First-principles data

- Rb4OBrI (I4mm): SCAN+rVV10 (remark: doubtful) harmonic mean of the directional hole effective masses 1.276 m₀
- HgNi4Sb (No. 12): HSE06 bulk modulus K 156 GPa
- CaClPSr (No. 156): LDA (VWN) (remark: doubtful) harmonic mean of the directional hole effective masses 1.338 m₀
- Co3Ni2Pt (No. 123): r2SCAN+rVV10 total magnetic moment per atom 1.3 μ_B/atom
- Au2C2N2OS (No. 6), biaxial ε∥ = +2%, (001) plane: rVV10 calculated Eg^dir 1.846 eV
- CaAuCd3 (I4mm): PET-OMat-S (machine-learned potential) (remark: without LO-TO splitting) maximum zone-center phonon frequency (no LO-TO splitting) 144 cm⁻¹
- N3YZr2 (No. 139), biaxial ε∥ = +0.5%, (001) plane: HSE06 lowest zone-centre optic mode frequency (negative when imaginary) 179.7 cm⁻¹
- Ba3SSe2 (No. 15): r2SCANh calculated band gap 2.9 eV
- AgYZn4 (No. 216), in the YPd4Ag lattice: r²SCAN average nearest-neighbour interatomic distance 2.794 Å, mean bond length between the Zn site and its 6 nearest neighbours 2.646 Å
- CsMgCuSe2 (Cmme): r2SCAN+SOC calculated Eg^dir 2.409 eV
- defect chalcopyrite cadmium indium telluride, at 1 gigapascals: HSE06 calculated band gap 1.7 eV [experimental value: CdIn2Te4 (I-4) at ambient pressure: band gap = 1.15 eV (293 K, indirect, unpolarized, optical absorption)]
- CoNi3Pt2 (No. 156): PBEsol S-wave velocity of the polycrystalline material 2.653 km/s, ΘD (elastic) 383.0 K
- TeO2 (tellurium dioxide) (No. 5): PBEsol (remark: doubtful: it relaxed to a cell whose proportions differ from the given one's by over 8%) lowest zone-centre optic mode frequency (negative when imaginary) 103.2 cm⁻¹, average electronic part of the relative permittivity 5.375, mean long-wavelength refractive index 2.318 [experimental value: TeO2 (alpha, tetragonal paratellurite, P41212): electronic permittivity = 5.38 (single crystal, along c, 300 K, FT-IR reflectance); TeO2 (amorphous): refractive index = 2.2 (at 589 nm)]
- CInTi2 (No. 194), biaxial ε∥ = +1.2%, (10-10) plane: r2SCAN+rVV10 density of states within about 0.2 eV of the Fermi energy 0.297 states/eV per atom
- BaSe6W2 (No. 12): PET-MAD-S 1.6 (machine-learned potential) isotropic shear modulus μ (Hill approximation) 21.44 GPa, Young's modulus (Voigt–Reuss–Hill average) 55.65 GPa, Voigt-Reuss-Hill Poisson ratio ν_VRH 0.298, vL (polycrystal) 3.449 km/s, S-wave velocity of the polycrystalline material 1.850 km/s, ΘD (elastic) 200.6 K
- CrMo4N4Ta2W (No. 107): PBEsol bulk modulus K 313 GPa
- CuCd2InSe4 (Cm), +2% biaxial strain in the (010) plane, other dimensions held: SOGGA11-X calculated band gap 2.3 eV [experimental value: unstrained CuCd2InSe4 (alloy, F-43m): band gap = 1.05 eV]
- Cl6PdTl2 (No. 225): PBEsol vL (polycrystal) 2.449 km/s, S-wave velocity of the polycrystalline material 1.298 km/s, ΘD (elastic) 147.6 K
- Ge2MnSe4 (No. 166), at 1 gigapascals: SOGGA density of states within about 0.2 eV of the Fermi energy 0.435 states/eV per atom, spin polarisation of the electronic states near the Fermi level 40.95 %, largest atomic spin magnetic moment 3.463 Bohr magnetons
- BeSeTe3Zn3 (No. 160): PBEsol (remark: doubtful) static dielectric constant 11
- O6Pb2Ti (No. 162): PBEsol (remark: doubtful: two programs disagree under PBEsol) static dielectric constant 67
- AlAs3In6P4 (No. 160): r²SCAN (remark: without LO-TO splitting) maximum zone-center phonon frequency (no LO-TO splitting) 368 cm⁻¹
- Cu3Hg2In3Te8 (No. 81): SevenNet-l3i5 (machine-learned potential) lowest zone-centre optic mode frequency (negative when imaginary) 21.38 cm⁻¹
- AsBiMgSn2 (No. 36): LDA (remark: doubtful: it includes the strain energy of another functional's geometry) mixing energy relative to MgSn2As2 and MgSn2Bi2 in the Cmc21 structure 17.94 meV atom⁻¹
- AgInTe2 (silver indium telluride) (No. 160): revTPSS (remark: doubtful: it includes the strain energy of another functional's geometry) relative energy E_rel (reference: I-42d structure) 53.48 meV atom⁻¹
- fcc copper, uniaxial strain ε = +1% along [001]: HISS density of states within about 0.2 eV of the Fermi energy 0.209 states/eV per atom, avg. Fermi velocity vF 15.56 10⁵ m/s
- AlLaNi3Zn (No. 10): BLYP ΔHf -0.5 eV atom⁻¹
- SSeTeZn3 (No. 9): r²SCAN average electronic part of the relative permittivity 6.658, mean long-wavelength refractive index 2.580
- As2Bi4S3Se (No. 8): PBEsol0 mixing energy relative to Bi2AsS2 and Bi2AsSe2 in the C2/m structure 4.149 meV atom⁻¹
- CdHg4Te5 (No. 82): r²SCAN ΔHf -0.3 eV atom⁻¹
- NbAgNi4 (F-43m): HSE06 highest Γ-point phonon frequency of the simulation cell 399.1 cm⁻¹, Voigt-Reuss-Hill Poisson ratio ν_VRH 0.325, vL (polycrystal) 5.735 km/s, S-wave velocity of the polycrystalline material 2.923 km/s, ΘD (elastic) 421.4 K
- Al2Co5Ni (No. 139): r2SCAN+rVV10 mean atomic volume 11 Å3/atom